| formula | symmetry | case | method | remark | result | measured |
|---|---|---|---|---|---|---|
| Nb8Ru | I4/mmm | - | PET-MAD-S 1.6 (machine-learned potential) | without LO-TO splitting | highest phonon wavenumber at q = 0 (without LO–TO splitting) 234 cm⁻¹ | - |
| CoAg | R-3m | FM state | DFT-LDA | - | magnetic moment per atom 0.81 Bohr magnetons per atom | - |
| ScPd2Cd | Fm-3m | - | DFT-LDA | - | volume 16.3 Å^3/atom | - |
| Ga2STe2 | Imm2 | biaxially strained by +1.5% in the (100) plane, cell otherwise fixed | optB88-vdW | - | calculated minimum direct band gap 1.412 eV | - |
| FeRu3 | Pmm2 | - | MACE-MPA-0 (machine-learned potential) | - | G_Hill 151.8 GPa; polycrystalline Young's modulus (Hill) 378.3 GPa; ν (Hill average) 0.246; longitudinal acoustic velocity (polycrystalline average) 6.334 km s⁻¹; polycrystalline shear wave velocity 3.677 km s⁻¹; Debye characteristic temperature from elastic data 513.1 K | - |
| Hf2TiSiO8 | Cmm2 | -1% biaxial strain in the (001) plane | GLLB-SC | - | m_h* (harmonic average over directions) 2.220 m0 | - |
| tetragonal perovskite strontium stannate | - | - | rMS-RPBEl | - | conduction-band effective mass 0.29 m0 | - |
| Mn2FeCoC4 | I-4 | - | r²SCAN | - | electronic density of states near the Fermi level (within about 0.2 eV) 0.671 states/eV per atom; spin polarization around the Fermi energy 1.85 %; highest spin magnetic moment among all atomic sites 1.764 μB | - |
| tantalum(IV) sulfide | Fmm2 | keeping the TaSe2 lattice | MS1 | - | electronic density of states near the Fermi level (within about 0.2 eV) 0.871 states/eV per atom; mean Fermi velocity ⟨v_F⟩ 2.254 10⁵ m/s | - |
| ZrV2CrC4 | R3m | keeping the ZrNb2CrC4 lattice | GGA-PBEsol | - | magnetic moment per atom 0.22 Bohr magnetons per atom | - |
| Cr4BC | P4/mbm | - | GGA-PBEsol | - | ΔE_f -0.24 eV per atom | - |
| In2AgSb | Amm2 | - | GGA-PBEsol | - | ρ 6.835 g/cm³; average nearest-neighbor distance 2.794 Å; lattice parameter a 4.611 Å; unit-cell edge length b 5.141 Å; unit cell dimension c 9.414 Å; average Ag-site bond length (6 nearest neighbors) 2.804 Å | - |
| Ge5Si2 | R3m | at a pressure of 3 GPa | GGA-PBEsol | - | m_h* (harmonic average over directions) 0.102 m0 | - |
| scheelite-type samarium(III) arsenate | - | -0.8% equibiaxial strain in (001) | GGA-PBEsol | - | highest spin magnetic moment among all atomic sites 4.949 μB; strain energy 1.261 meV per atom; mean in-plane normal stress in the tension-positive convention -2.123 GPa | - |
| SrIrNiBiSb | P4/nmm | - | PET-OMat-S (machine-learned potential) | - | G_Hill 30.03 GPa; polycrystalline Young's modulus (Hill) 80.04 GPa; C11 117.9 GPa; C12 50.67 GPa; C13 64.42 GPa; C33 125.8 GPa | - |
| ZrPtGe | Pnma | - | r²SCAN | - | ρ 11.60 g/cm³; average nearest-neighbor distance 2.618 Å; lattice parameter a 6.695 Å; unit-cell edge length b 3.988 Å; unit cell dimension c 7.698 Å; average Zr-site bond length (13 nearest neighbors) 3.044 Å | a = 6.658, b = 3.975, c = 7.665 Å (295 K, diffraction, on the paper's own axes) |
| CrTe2F | R-3m | - | GGA-PBEsol | - | lattice parameter a 3.989 Å; unit cell dimension c 21.50 Å; ρ 5.486 g/cm³; average nearest-neighbor distance 2.362 Å | - |
| Ir3CuAl4 | P2/m | keeping the Co3CuAl4 lattice | r²SCAN | - | average nearest-neighbor distance 2.463 Å; mean radius of the first coordination shell around the iridium site 2.583 Å | - |
| CaV3O8 | C2/m | - | GGA-PBEsol | - | magnetic moment per atom 0.08 Bohr magnetons per atom | - |
| Mg2Y3 | P4/mmm | - | optPBE-vdW | - | volume 28.4 Å^3/atom | - |
| BiMoN3 | Ama2 | uniaxial strain ∥ [100]: +2% | HSE | - | calculated VBM–CBM gap 1.37 eV | - |
| Ti7AlN2 | Fm-3m | - | PET-MAD-S 1.6 (machine-learned potential) | - | G_Hill 58.81 GPa; polycrystalline Young's modulus (Hill) 156.6 GPa; C11 218.4 GPa; C12 122.3 GPa; C44 67.30 GPa; ν (Hill average) 0.331 | - |
| Si2C3 | C2/m | - | GGA-PBEsol | - | volume 9.8 Å^3/atom | - |
| Sr3Ga2Se6 | I4/mmm | - | vdW-DF | - | ΔE_f -1.36 eV per atom | - |
| RuAgF6 | R-3 | uniaxial strain ∥ [0001]: +1.2% | HSE | - | highest spin magnetic moment among all atomic sites 2.269 μB; uniaxial stress (+ tensile, − compressive) 0.131 GPa | - |
| K3Tl3H4F2 | C2 | - | HSE12s | doubtful: the gap is so narrow that the bands may be inverted | conduction-band effective mass 0.58 m0 | - |
| V2NbCu3 | P4/mmm | - | SevenNet-0 (machine-learned potential) | - | ΔE_f 0.15 eV per atom | - |
| LaGa2 | P6/mmm | -1.2% biaxial strain in the (11-20) plane | GGA-PBEsol | - | volume 22.8 Å^3/atom | unstrained LaGa2 (P6/mmm): volume = 23.79 Å³/atom (diffraction) |
| ZnAg2SiTe3S | P1 | - | GGA-PBEsol | - | softest optical mode frequency at q = 0 (negative if unstable) 24.08 cm⁻¹ | - |
| Cd3ZnS4 | P-43m | - | evGW@r2SCAN | - | calculated minimum direct band gap 2.669 eV | - |
| sulphur | P3221 | - | SCAN+rVV10 | - | calculated minimum direct band gap 2.682 eV | - |
| HfZrFe4 | P-3m1 | - | MACE-MPA-0 (machine-learned potential) | - | volume 14.5 Å^3/atom | - |